DFT results

MgHgGe2As4 (space group I-4) by G0W0 with spin-orbit coupling => computed band gap 0.64 eV
silicon phosphide (space group P63/mmc) by diffusion Monte Carlo on cohesion (with LDA's fixed nodes, against r2SCAN) => ΔE_coh (DMC − DFT) -0.02 eV/atom
stannite Cu2ZnSiTe4 (space group I-42m) by r2SCAN+rVV10 => mass density 5.80 g/cm3, ΔE vs. competing phases 11 meV/atom, atomisation energy per atom 3.30 eV/atom [experimental value: density 5.77 g/cm³ (stannite, 300 K, X-ray)]
RhSbAs (space group P21/c), light: sun, lifetime: 1, gap: HSE06, bands: semilocal, shift: 0.16 by AMSET (on r2SCAN's bands) (remark: with an input set by hand) => μe in the photovoltaic cell 467.1 cm2/V·s, μp in the cell 328.9 cm2/V·s
TaMnPt6 (space group P4/mmm) by r2SCAN+DMFT at 600 K with a fixed double counting, paramagnetic => computed paramagnetic-phase band gap from dynamical mean-field theory 0.0 eV, largest DMFT instantaneous on-site magnetic moment (z component) 4.20 Bohr magnetons, largest long-lived local moment of the paramagnet along a single axis from dynamical mean-field theory 4.12 Bohr magnetons
AgGa(SO4)2 (space group C2/m) by DFT-HSE06 => computed minimum direct band gap 5.06 eV
sodium tetrathiostannate (110) (space group P-421c) by DFT-r2SCAN => valence band maximum below the vacuum level 5.07 eV
C6H14N4 (13-1) (space group C2/c) by r2SCAN+rVV10 => surface formation energy 0.15 J m-2
Y4Ni2Zn3 (space group Cmmm), (010) surface, no spin by DFT-r2SCAN => surface formation energy 1.26 J m-2
Mn4N3 (space group I4/mmm) by DFT-r2SCAN => bulk modulus B 141 GPa
CsSbO3 (space group R-3), (0001) surface by r2SCAN+rVV10 => valence band maximum below the vacuum level 3.84 eV
CoPt3O6 (space group Cmmm) by DFT-r2SCAN => mass density 11.03 g/cm3, ΔE vs. competing phases 43 meV/atom, atomisation energy per atom 4.64 eV/atom
RbNaZrS3 (space group C2/c) by DFT-HSE06 => computed band gap 2.89 eV
PbTiO4 (space group I41md) by r2SCANh => formation enthalpy -2.07 eV/atom
Co13Cu3 (space group Amm2) by DFT-r2SCAN => formation enthalpy 0.10 eV/atom
rock-salt CsF (space group Fm-3m), no spin by DFT-r2SCAN => average volume per atom 27.2 Å^3/atom [experimental value: CsF (Fm-3m): volume 27.11 Å³/atom (diffraction)]
Mn3CoB4 (space group Pm) by DFT-r2SCAN => net magnetic moment μ 0.84 μ_B/atom
orthorhombic zinc silicon nitride by the RPA on a reaction (on r2SCAN's orbitals, with some energies from r2SCAN) (remark: with the correction of another form of a product) => RPA energy release (−ΔE) for the O2 uptake reaction 6.04 eV per molecule
Nb3Te2 (space group I4/mmm) by r2SCAN with the coupling to phonons => r2SCAN Sommerfeld coefficient 8.50 mJ/(mol K²)
Y4CoSn8 (space group Pmm2) by DFT-r2SCAN => DOS(EF)/(mean DOS on the fuller side) 0.576, mean DOS on the fuller side of the Fermi level 0.72 per eV per atom
SbSiTe3 (space group R-3) by DFT-r2SCAN => shear modulus 10 GPa, Young's modulus 25 GPa
MgBeSi2P4 (space group I-4) by r2SCAN+rVV10 => computed band gap 1.52 eV
half-Heusler ScPdBi (space group F-43m) by SCAN => mass density 9.00 g/cm3
Sr3Cu4Ge4 (space group Immm) by DFT-r2SCAN => average volume per atom 20.9 Å^3/atom
HgAsP (space group R3m) by r2SCAN+rVV10 => net magnetic moment μ 0.00 μ_B/atom
Ti3TaGa2N2 (01-11) (space group P3m1) by DFT-r2SCAN => surface formation energy 1.98 J m-2
Mg8PdPt2 (space group Immm) by DFT-r2SCAN (remark: the crystal is unstable) => ΔE for loss of Mg(s) -0.23 eV per Mg atom
Th3CoSi2 (space group Pnma) by DFT-r2SCAN => bulk modulus B 84 GPa
TmMn6Sn6 (space group P6/mmm) by DFT-r2SCAN => bulk modulus B 65 GPa
M23C6-type Mo2Cr21C6 by DFT-r2SCAN => formation enthalpy 0.09 eV/atom
Pb3In4O12 (space group P-1) by r2SCAN+rVV10 => formation enthalpy -1.49 eV/atom
monoclinic manganese metavanadate by r2SCAN+U+rVV10 => bulk modulus B 107 GPa